We ran r2SCAN on Co7Al [Fm-3m] and found that its Al local moment is -0.08 Bohr magnetons.

We ran r2SCAN on NdNiIn₄ [Cmcm] and found that its N(EF) is 0.36 per eV per atom.

When Sr₂GaSbO₆ [P2₁/c] is calculated with HSE06, the calculated energy gap is 3.2 eV. As measured, Sr2GaSbO6 (B-site ordered tetragonal double perovskite, I4/m) has a band gap of 3.83 eV (powder, 300 K, diffuse reflectance).

We ran r2SCAN+rVV10 on Cs₂SrCuBr₆ [P4/mmm] and found that its magnetic moment is 0.0 Bohr magnetons per atom.

We ran r2SCAN+rVV10 on C₂₂H₁₄N₂ [P1̄] and found that its rate of change of the band gap with pressure is -161 meV/GPa, its calculated bandgap volume deformation potential αV is 1.48 eV, its calculated hydrostatic deformation potential of the lowest direct gap (dE/d ln V) is 1.42 eV and its B is 9.2 GPa.

When CuAu₁₄Al [Amm2] is calculated with r2SCAN, the electron occupation of the 3d subshell per copper atom is 9.8, the mean energy of the filled copper 3d states measured from the Fermi level is -2.55 eV, the electron occupation of the 5d subshell per gold atom is 9.7, the mean energy of the filled gold 5d states measured from the Fermi level is -4.48 eV, the electron occupation of the 3p subshell per aluminum atom is 2.5 and the mean energy of the filled aluminum 3p states measured from the Fermi level is -4.54 eV.

When Ti₃InB [Pm3̄m] is calculated with r2SCAN, the Ti 3d PDOS at EF (states/eV/Ti atom) is 0.45, the In 5s PDOS at EF (states/eV/In atom) is 0.00, the In 5p PDOS at EF (states/eV/In atom) is 0.007 and the B 2p PDOS at EF (states/eV/B atom) is 0.029.

We ran r2SCAN on antiperovskite Mn3InN [Pm-3m] and found that its optical dielectric constant (real part, 633 nm) is 2.0 and its ε2 at 633 nm is 14.